Computed values

With DFT-HSE06, we obtain for Li₃BiS₃ [R-3] a computed E_g of 3.2 eV.

Calculations on C15H5NO9Ru3S [P-1] with r²SCAN+rVV10 yield a computed E_g of 2.3 eV.

Calculations on Ta2CSeS [P3m1] with DFT-HSE06 yield a computed E_g of 0.0 eV.

Calculations on Na₂PaNp₂Se₆ [C2/m] with DFT-HSE06 yield a computed E_g of 2.0 eV.

Calculations on Ba6ZrO8 [Fm-3m] with GW (G0W0@r²SCAN) yield a computed E_g of 4.4 eV.

With DFT-HSE06, we obtain for Rb4CaZn3F12 [Im-3m] a computed E_g of 7.0 eV.

With DFT-HSE06, we obtain for SrY₂Si₃O₁₀ [P2₁/m] a computed E_g of 6.5 eV.

Calculations on LiHgUCl6 [P312] with DFT-HSE06 yield a computed E_g of 1.6 eV.

With DFT-HSE06, we obtain for In₂Te₅(I) [Cc] a computed E_g of 1.3 eV.

Calculations on Ta₂NbSe₄ [C2/m] with DFT-HSE06 yield a computed E_g of 0.0 eV.

Calculations on Ba2CePaO6 [Fm-3m] with DFT-HSE06 yield a computed E_g of 2.3 eV.

With DFT-HSE06, we obtain for CoIr2Te6 [C2/m] a computed E_g of 0.0 eV.

With DFT-HSE06, we obtain for HgInBr [P4/nmm] a computed E_g of 0.0 eV.

Calculations on AmSi₂O₂N₂ [P1] with DFT-HSE06 yield a computed E_g of 1.5 eV.

With DFT-HSE06, we obtain for CaSO₄·2H₂O [C2/c] a computed E_g of 7.9 eV.

Calculations on EuCd2Sb2 [P-3m1] with DFT-HSE06 yield a computed E_g of 0.3 eV. Experiment gives EuCd2Sb2 (P-3m1) a band gap of 0.52 eV (4 K, infrared transmission edge).

With DFT-r2SCAN, we obtain for Mn₂Ni₃Ge [R-3m] a computed E_g of 0.0 eV.

With DFT-r2SCAN, we obtain for Sr2Ge3O8 [P21/c] a computed E_g of 3.7 eV.

With DFT-HSE06, we obtain for K₂BaMnV₂O₈ [P-3m1] a computed E_g of 4.1 eV.

With DFT-HSE06, we obtain for Sr₃MgGeN₄ [Pnna] a computed E_g of 2.6 eV.

With DFT-HSE06, we obtain for Rb₃Bi₂NpTe₆ [C2/m] a computed E_g of 2.2 eV.

Calculations on Ag2ZnMnO4 [P2/m] with DFT-HSE06 yield a computed E_g of 1.7 eV.

Calculations on LaZnAl₆ [P4/mmm] with DFT-r2SCAN yield a computed E_g of 0.0 eV.

With r²SCAN+rVV10, we obtain for TlErGeBr₆ [P312] (remark: 4f levels left out) a computed E_g of 3.5 eV.

Calculations on stannite Cu₂MnGeSe₄ with DFT-HSE06 yield a computed E_g of 1.2 eV. Experimentally, Cu2MnGeSe4 (Pmn21) has a band gap of 1.48 eV.

Calculations on AuNbS₂ [P-6m2] with DFT-HSE06 yield a computed E_g of 0.1 eV.

Calculations on Y₂Ni₄RhGe₃ [P-4m2] with DFT-r2SCAN yield a computed E_g of 0.0 eV.

With DFT-HSE06, we obtain for V(PO₄)F [P-1] a computed E_g of 2.8 eV.

With DFT-HSE06, we obtain for Rb4K2Be2O5 [C2/m] a computed E_g of 3.6 eV.

Calculations on AgCd₂TeO₆ [P1] with DFT-HSE06 yield a computed E_g of 1.9 eV.

With DFT-HSE06, we obtain for Cs₂CuHgBr₆ [I4/mmm] a computed E_g of 1.6 eV.

Calculations on PbMnH2Cl8 [C2/m] with DFT-HSE06 yield a computed E_g of 1.8 eV.